- Sc4Ru4Ga (I4mm): r²SCAN shear modulus 67 GPa, tensile modulus 175 GPa
- CsBa7Hf8N16 (Amm2): r²SCAN (remark: the magnetic order is undecided) maximum atomic magnetic moment μ_max 0.10 μ_B, magnetization 0.01 T, magnitude of the spin polarisation P at the Fermi energy 29 %
- Bi4Ti9O18 (P-1): r²SCAN V/N 16.3 Å³/atom
- KCo4Si8 (P-3m1): r²SCAN V/N 15.1 Å³/atom
- Ni5Pt2Ge (Immm): r²SCAN calculated density 12.75 g/cc, ΔE vs. competing phases 35 meV atom⁻¹, E_coh 4.95 eV per atom, electronic DOS g(E_F) 0.63 per eV per atom
- Cs2K2Mg3F10 (Cmce): r2SCAN+rVV10 V/N 16.0 Å³/atom
- InGaAs2 (P-4m2): r2SCAN+rVV10 calculated density 5.50 g/cc, ΔE vs. competing phases 22 meV atom⁻¹, E_coh 3.32 eV per atom
- LiSbTeO6 (P-31c), (0001) face: r²SCAN ionisation energy 8.06 eV
- Sc4Sb2O (I4/mmm): r²SCAN calculated density 5.21 g/cc, ΔE vs. competing phases 89 meV atom⁻¹, E_coh 5.01 eV per atom, electronic DOS g(E_F) 0.53 per eV per atom
- Ta4Pt3Se6S8 (P-3): r²SCAN theoretical energy gap 0.00 eV
- CuAsTe (P-3m1), (11-20) surface, slab: large: r²SCAN hydrogen adsorption energy calculated with the r²SCAN functional -0.18 eV
- Ba3Nb2VO9 (P-3m1): r²SCAN shear modulus 99 GPa, tensile modulus 243 GPa
- Hf6N (R-3), (2-1-13) face: r²SCAN WF 3.89 eV
- Rh2HfIn (I4/mmm), (112) face: r²SCAN surface energy σ 1.60 J/m2
- Pt4Bi3Sb5 (Pm): r²SCAN bulk modulus 102 GPa
- Cu16ZnGa15Se16S15At (P1): r2SCANh theoretical energy gap 1.58 eV
- Sr2Si5N8 (Pnma): r²SCAN shear modulus 103 GPa, tensile modulus 256 GPa
- SrIr2As2 (I4/mmm), (103) face: r2SCAN+rVV10 WF 3.97 eV
- Ba4Bi2Te (I-42d): r2SCAN+rVV10 net spin moment 0.00 μB/atom
- CaAlSnN3 (Pmn2_1): HSE heat of formation -0.75 eV per atom
- ScCuSb (F-43m): r²SCAN calculated density 6.43 g/cc, ΔE vs. competing phases 180 meV atom⁻¹, E_coh 4.06 eV per atom, electronic DOS g(E_F) 0.48 per eV per atom
- ZnSnSiO5 (Pnnm): r²SCAN V/N 12.9 Å³/atom
- MgScTi2CN3 (R3m): r²SCAN bulk modulus 219 GPa
- CsAg2VSe4 (Ama2): DD-RSH-CAM with spin-orbit coupling theoretical energy gap 2.23 eV
- Sr2MgCl6 (P-3), (0001) surface: r2SCAN+rVV10 ionisation energy 7.35 eV
- Rb2Cu2TeS (P21/m): r²SCAN net spin moment 0.00 μB/atom
- B1 ZnO: r²SCAN V/N 9.7 Å³/atom; vs experiment: ZnO (P63mc): volume = 11.90 Å³/atom (298 K, diffraction)
- CrTi2NbN4 (Cmmm): r²SCAN calculated density 6.37 g/cc, ΔE vs. competing phases 104 meV atom⁻¹, E_coh 6.22 eV per atom, electronic DOS g(E_F) 0.39 per eV per atom
- SrZr3C2N2 (R-3m), (0001) face: r²SCAN E_ad (intact NH3, r2SCAN) -0.93 eV
- Ba4CuTi3O12 (C2/m), (100) face, on: anion: r2SCAN+U anion-site hydrogen adsorption energy ΔE_ads -2.17 eV
- ferrous pseudobrookite (FeTi2O5): r2SCAN+U calculated density 4.14 g/cc, ΔE vs. competing phases 2 meV atom⁻¹
- Nb12N13 (I-4m2), (001) face, slab: large: r²SCAN CO adsorption energy using the regularized-restored SCAN (r²SCAN) functional -0.32 eV